First-principles data

- cadmium magnesium zinc sulfide Cd2Mg3ZnS6 (P1): LDA calculated Eg 2.1 eV
- beryllium cadmium zinc selenide BeCd2Zn5Se8 (R3m): MACE-MPA-0 (machine-learned potential) C44 17.67 GPa, Poisson's ratio (Voigt–Reuss–Hill average) 0.323, longitudinal sound velocity vl (polycrystalline) 4.047 km/s, isotropic aggregate VS 2.070 km/s, Debye temperature from elastic wave velocities 238.1 K
- intermetallic ZrTa5 (Cmmm): LDA mean atomic volume 18 Å3/atom
- intermetallic Mg2ZnIn (Cmmm): HSE calculated Eg 0.0 eV
- mercury indium aluminum bromide Hg2InAlBr4 (Cm): r²SCAN (remark: without LO-TO splitting) maximum zone-center phonon frequency (no LO-TO splitting) 402 1/cm
- Ti3TaSe6Te2 (P2/m), on the lattice of Hf3TaSe6Te2: r2SCAN+rVV10 mean nearest-neighbour (NN) spacing 2.633 Å, avg. NN distance at the Ti site (6 neighbors) 2.621 Å
- GeSiC (P3m1), at p = 6 GPa: r²SCAN electronic density of states near the Fermi level (within about 0.2 eV) 0.175 states/eV per atom, orientationally averaged unscreened plasma frequency 4.462 eV, intraband plasma energy for polarisation parallel to the basal plane 4.731 eV, ωp ∥ c 3.868 eV, ρ0λ averaged over transport directions 19.74 10⁻¹⁶ Ω m², basal-plane ρλ 18.28 10⁻¹⁶ Ω m²
- nickel tantalum phosphide NiTaP2 (P63/mmc): SevenNet-l3i5 (machine-learned potential) lowest Γ-point phonon frequency excluding acoustic modes (imaginary reported as negative) 77.97 1/cm
- CaBiS3 (C2/m): r²SCAN formation energy per atom -1.0 eV/atom
- rubidium palladium sulfide Rb2PdS2 (Immm), -0.5% uniaxial strain parallel to [100]: PBE0+SOC calculated Eg 3.0 eV
- barium magnesium gallium silicide BaMg4Ga2Si (P4/mmm): vdW-DF3-opt1 formation energy per atom -0.3 eV/atom
- AlBNP (P3m1), +1.5% biaxial strain in the (0001) plane, other dimensions held: HSE12s calculated minimum direct band gap 2.140 eV
- sodium ruthenium bromide Na2RuBr6 (R-3): LDA (remark: doubtful: it includes the strain energy of another functional's geometry) formation energy per atom -1.1 eV/atom
- Cd3Zn2Se4Te (Imm2): Stillinger-Weber (force field) K0 59 GPa
- Ba2ScO3F (P4/nmm), -2.4% uniaxial strain parallel to [001]: GGA-PBEsol strain energy 3.292 meV per atom, axial stress under uniaxial loading (tensile positive) -2.769 GPa
- tetragonal Rh2CoSb: HSE magnetic moment 0.6 μ_B/atom [measured: saturation moment per atom 0.65 μB (tetragonal D0_22 Heusler, single crystal, 2 K, magnetometry)]
- intermetallic Rh2Al3 (P-3m1): PBEsol+DMFT largest paramagnetic-state d-shell local moment at long times 0.027 μ_B, largest unscreened (instantaneous) d-shell local moment 1.095 μ_B, quasiparticle mass enhancement factor m*/mb 1.043
- CsKNaLuF6 (I-4): HSE formation energy per atom -3.4 eV/atom
- intermetallic Sm6ZnCu2Al3 (Cmmm): HSE (remark: doubtful: it includes the strain energy of another functional's geometry) mixing energy relative to Sm2ZnAl and Sm2CuAl in the P4/mmm structure -6.571 meV per atom
- gallium aluminum antimonide GaAlSb2 (R3m), at p = 1 GPa: PBEsol on HSE06 bands + spin-orbit coupling electron mobility (directional average, 300 K) 9015 cm²/(V s), electron mobility in the ab plane at 300 K 10180 cm²/(V s), electron mobility parallel to c at 300 K 6685 cm²/(V s), μp at 300 K (isotropic average) 625.5 cm²/(V s), hole mobility in the ab plane at 300 K 617.9 cm²/(V s), μh along c at 300 K 640.6 cm²/(V s) [measured: Al0.5Ga0.5Sb (alloy, F-43m): electron mobility 119 cm²/(V s) (film, 4.1e+17 carriers per cm³, 300 K, Hall mobility, n-type, Te-doped, in the dark)]
- palladium indium antimonide Pd9InSb2 (P-3m1): SOGGA11 calculated Eg 0.0 eV
- fluorite-type LaH2 (Fm-3m), biaxially strained by +2% in the (110) plane: GGA-PBEsol room-temperature resistivity 17 μΩ·cm [measured: unstrained LaH2 (Fm-3m): resistivity 30 μΩ cm (295 K)]
- copper aluminum silicide CuAl4Si (R-3m): r²SCAN mass density 3.304 g/cm3, mean nearest-neighbour (NN) spacing 2.469 Å, lattice parameter along the a axis 4.190 Å, lattice constant c 19.79 Å, avg. NN distance at the Cu site (8 neighbors) 2.486 Å
- intermetallic Ti3Os (Immm): HSE mean atomic volume 16 Å3/atom